PBEsol gives MnMoPAs [P3m1, No. 156] (remark: not the ground state) an average volume per atom of 14.0 Å^3/atom.
r²SCAN predicts that Ag₅AuSn₂ [Pmm2, No. 25] has a theoretical density of 10.73 g/cm^3, an average nearest-neighbour interatomic distance of 2.939 Å, a lattice constant a of 4.806 Å, a lattice constant b of 5.951 Å, a c-axis lattice parameter of 5.271 Å and a ⟨d⟩ from the Au site to its 12 NNs of 2.991 Å.
rVV10 gives CoAgAl₂ [P4/mmm, No. 123] (+2% uniaxial deformation along [001]) a frequency of the lowest Γ-point optical mode (negative values denote imaginary frequencies) of 78.05 cm⁻¹.
LDA predicts that Hf₂Zr₂S₃Se₅ [P3m1, No. 156] (under biaxial strain of +2% in the (0001) plane) (remark: doubtful: the gap is so narrow that the bands may be inverted) has an effective mass of electrons of 0.49 mₑ.
r²SCAN gives YScInN₃ [Imm2, No. 44] a calculated E_gap of 1.60 eV.
MACE-MPA-0 (machine-learned potential) gives InSe [Pnnm, No. 58] (cell parameters taken from InS) (remark: doubtful: it relaxed to a cell whose proportions differ from the given one's by over 8%) a bulk modulus B of 49 GPa. In experiments on unstrained InSe (R3m), the bulk modulus is 34.6 GPa (the Reuss average, a lower bound, from the elastic constants).
LDA gives Ag₂Ga₂SSe₃ [P3m1, No. 156] (cell parameters taken from In₂Ga₂SSe₃) (remark: doubtful) a density of states at the Fermi level of 0.682 states/eV per atom.
LDA predicts that GaAlAsSb [P3m1, No. 156] (under biaxial strain of -0.8% in the (0001) plane) has an average volume per atom of 24.7 Å^3/atom.
r²SCAN gives InGaPSb [Pmm2, No. 25] (remark: doubtful: so small a gap may close between the k-points) a calculated E_gap of 0.02 eV.
PBEsol predicts that Hf₂SiGeO₈ [Pmmm, No. 47] has a calculated E_gap of 1.63 eV.
LDA predicts that Ge5S3Se7 [P3m1] has an average volume per atom of 20.7 Å^3/atom.
PET-OMat-S (machine-learned potential) gives MnPtNi₆ [P4/mmm, No. 123] a bulk modulus B of 183 GPa.
PBE+D3(BJ) gives 1T-SnSe₂ (pressure: 4 GPa) a (V − V_0)/V_0 of -8.569 %.
PBEsol predicts that SrSnO₃ [Pm-3m, No. 221] (pressure: 20 GPa) has an average volume per atom of 12.1 Å^3/atom. Experimentally, SrSnO3 (Pnma) at ambient pressure has a volume of 13.13 Å³/atom (diffraction).
PBE gives an ultrathin sheet of WTe₂ a calculated E_gap of 1.20 eV.
rev-vdW-DF2 gives PtSSe [P3m1, No. 156] (P3m1 site ordering, fraction of unlike pairs = 38%) a calculated E_gap of 0.00 eV.
LDA gives Ga₂SbAs [P-4m2, No. 115] (remark: doubtful: the gap is so narrow that the bands may be crossed or inverted) a calculated E_gap of 0.07 eV. As measured, GaAs0.5Sb0.5 (alloy, F-43m) has a band gap of 0.81 eV.
PET-OMat-S (machine-learned potential) gives Ba3Ti3O8 [C2/m] (-1% uniaxial strain along [100]) an average volume per atom of 14.3 Å^3/atom.
LDA predicts that ZrTiS₄ [P-3m1, No. 164] (under biaxial strain of +2.4% in the (0001) plane, other dimensions fixed) (remark: without LO-TO splitting) has a highest-frequency Γ mode without LO–TO splitting of 356 cm⁻¹.
EAM (force field) predicts that Fe₆CuNi [P4/mmm, No. 123] (remark: without LO-TO splitting) has a highest-frequency Γ mode without LO–TO splitting of 303 cm⁻¹.
rev-vdW-DF2 predicts that As₄SeO [Pc, No. 7] has a formation enthalpy of -0.12 eV atom⁻¹.
PBEsol predicts that ferroelectric LiTaO₃ [R3c, No. 161] (-2% uniaxial deformation along [11-20]) has an average transverse strain of 0.436 %.
PBEsol gives RuV₃O₈ [Cmmm, No. 65] (remark: doubtful) a magnetization M of 0.07 μ_B/atom.
PET-OMat-S (machine-learned potential) predicts that Co₂Ni₂SnSi₇ [Fmm2, No. 42] has a frequency of the lowest Γ-point optical mode (negative values denote imaginary frequencies) of 124.5 cm⁻¹.